MACE-MPA-0 (machine-learned potential) predicts that BeSn₂ZnTe₄ [No. 12] has a lowest zone-center optical phonon frequency (negative if imaginary) of -183.7 cm⁻¹.

GGA-PBEsol predicts that BaLa₂MgS₅ [No. 140] (uniaxial strain ε = -1% along [110]) has a theoretical smallest direct gap of 1.236 eV.

optB88-vdW predicts that Al₃Mo₅ [No. 44] has a theoretical electronic band gap of 0.00 eV.

GGA-PBEsol predicts that TaW₄Co₄ [No. 139] has a DOS within ~0.2 eV of E_F of 1.324 states/eV per atom.

BLYP gives Mn₅Ni [No. 194] a DOS within ~0.4 eV of E_F of 1.280 states/eV per atom, a spin polarization P close to the Fermi level of 10.54 % and a maximum spin magnetic moment on a single atom of 2.495 Bohr magnetons.

CHGNet 0.3.0 (machine-learned potential) gives In5CN4 [I4/m] (+2.25% biaxial strain in the (110) plane, other dimensions held) a strain energy E_s of 6.511 meV per atom and an average in-plane stress (tensile positive) of 2.349 GPa.

OFR2 gives CTe2 [R-3m] an electron effective mass m* of 1.01 m_e.

When unstrained UGeSe (I4/mmm) is measured, the volume is 21.87 Å³/atom (diffraction). PET-OMat-S (machine-learned potential) gives UGeSe [No. 139] (uniaxial strain ε = +0.5% along [001]) an atomic volume of 21.6 Å³ per atom.

r2SCAN+D3(BJ) gives HfTe₂ [No. 186] (remark: doubtful) an atomic volume of 31.2 Å³ per atom.

r²SCAN predicts that Ga4BAs4Sb [R3m] has a cell parameter a of 3.966 Å, a c-axis lattice parameter of 48.81 Å, a density of 5.329 g cm⁻³ and an average distance from each atom to its closest neighbor of 2.366 Å.

WC predicts that Zr₂MoGe₂ [No. 127] (under biaxial strain of +1% in the (100) plane) has a theoretical electronic band gap of 0.00 eV.

rVV10 predicts that CI3F [Pnma] (on the lattice of CBr3F) has an electron effective mass m* of 0.64 m_e.

optB86b-vdW predicts that C₉H₅F₃MoO₃ [No. 1] (pressure: 4 GPa) (remark: doubtful) has a harmonic average of the effective mass of holes over crystal directions of 5.865 m_e.

HSE06 gives Pb₄Zn₂Se₅Te [No. 164] a stiffness matrix element C11 of 66.03 GPa, a stiffness matrix element C12 of 56.87 GPa, a stiffness matrix element C13 of 40.79 GPa, a stiffness matrix element C33 of 90.43 GPa and a stiffness matrix element C44 of 21.72 GPa.

PET-OMat-S (machine-learned potential) predicts that TiZrO₄ [No. 12] (uniaxial strain ε = -3% along [001]) has an atomic volume of 13.5 Å³ per atom.

GW (G0W0@PBEsol) gives 2H delafossite CuAlO₂ (+2.4% strain along [112̄0], no Poisson relaxation) a theoretical electronic band gap of 3.01 eV.

rVV10 predicts that GeClF₃ [No. 36] (pressure: 3 GPa) (remark: doubtful) has a harmonic average of the effective mass of holes over crystal directions of 2.375 m_e.

SCC-DFTB+LJ (tight binding) predicts that C₄₀H₂₄S₂ [No. 2] (remark: doubtful) has an electron effective mass m* of 5.15 m_e.

PBEsol+DMFT gives WC-type RuB a largest local d moment surviving at long times in the paramagnet of 0.055 Bohr magnetons, a largest instantaneous d-electron local moment of 1.508 Bohr magnetons and a ratio of the quasiparticle effective mass to the band mass of 1.124.

GGA-PBEsol gives Sc2S3 [Fddd] (+1.6% uniaxial strain along [001], other dimensions held) a harmonic average of the effective mass of holes over crystal directions of 0.481 m_e, a strain energy E_s of 2.014 meV per atom and a σ (uniaxial, tension positive) of 1.933 GPa.

MACE-MPA-0 (machine-learned potential) predicts that Ti₃MoPd₂ [No. 164] has an atomic volume of 15.7 Å³ per atom.

vdW-DF-cx gives Ni₅GaSe₂ [No. 139] (under biaxial strain of -2% in the (001) plane) a DOS within ~0.2 eV of E_F of 0.490 states/eV per atom.

LAK gives Mg₄TiAg₅ [No. 123] an optical reflectivity at a wavelength of 589 nm of 60.25 %, a refractive index n (λ = 589 nm) of 2.107, an extinction coefficient at 589 nm of 3.398, a refractive index n (λ = 193 nm) of 0.898 and an extinction coefficient at 193 nm of 1.471.

HSE06 predicts that LaTaN2O [P3221] has an atomic volume of 13.2 Å³ per atom.